Formula, Symmetry, Case, experiment, Method, Calculated energy band gap [eV]
orthorhombic Ta2O5, Pmmn, under uniaxial strain of +1.5% in the [010] direction, unstrained Ta2O5 (phase not stated): band gap = 3.9 eV, MN15, 5.54
tetragonal Sc2GaN3, I4/mmm, pressure: 6 GPa, -, HLE16, 0.76
cubic Fr4ClBr3, Pm-3m, -, -, DFT-r2SCAN, 4.47
triclinic Mg2Hg4Se3S3, P1, -, -, DFT-PBEsol, 0.41
hexagonal Cu2Te, P63/mmc, -, "Cu2Te (hexagonal): band gap = 1.1 eV (300 K, direct, uncertain)", DFT-HSE06, 0.31
ZrWCoSi2, F222, -, -, r2SCAN+rVV10, 0.00
rhombohedral CdZn3O4, R-3m, -, "CdZn3O4 (alloy, P63mc): band gap = 2.46 eV (film, near-band-edge luminescence)", Hartree-Fock, 10.72
β-MoGe2, -, under uniaxial strain of -0.8% in the [001] direction, "unstrained MoGe2 (phase not stated): band gap = 0 eV (metallic, no gap)", PBEsol+DMFT, 0.00
orthorhombic Sr2CuO3, Immm, -2% biaxial strain parallel to (010), "unstrained Sr2CuO3 (single-chain cuprate, Immm): band gap = 1.5 eV", r2SCAN+D4, 0.00
cubic BaCaAuP, F-43m, -, -, PBEsol+D3, 0.41
cubic AgAl, P213, -, -, DFT-HSE06, 0.00
orthorhombic MgGeZn2S4, Pmm2, -, -, DFT-PBEsol, 1.20
TiNb2CN2, Cm, -, -, DFT-HSE06, 0.00
tetragonal InAlP2, I-42d, -1.5% biaxial strain parallel to (001), "In0.5Al0.5P (zincblende random alloy, F-43m): smallest direct gap = 2.6 eV (film, low-temperature optical absorption)", DFT-PBEsol, 1.59
tetragonal HfTiNbN3, I4mm, -, -, OFR2, 0.00
cubic PdCu4Sb, F-43m, pressure: 12 GPa, -, DFT-r2SCAN, 0.00